MgZrSe2 (space group P63/mmc)
functional: N12-SX
theoretical band-gap energy: 0.72 eV

ordered Ta0.5Nb1.5CP (space group P3m1)
functional: DFT (LDA)
theoretical band-gap energy: 0.00 eV

h-boron nitride, +3.6% [11-20]/[0001] shear strain
functional: DFT-HSE06
remark: doubtful: the step to a band edge, which was taken from another method's bands, may not hold here
theoretical band-gap energy: 5.53 eV
measured: unstrained BN (hexagonal, P63/mmc): band gap 6.4 eV (approximate)

nitrogen (space group P-1), at 2 gigapascals
functional: HSE06+D3
theoretical band-gap energy: 8.69 eV
measured: N2 (Pa-3): optical gap 8.5 eV (film, 6 K, VUV absorption)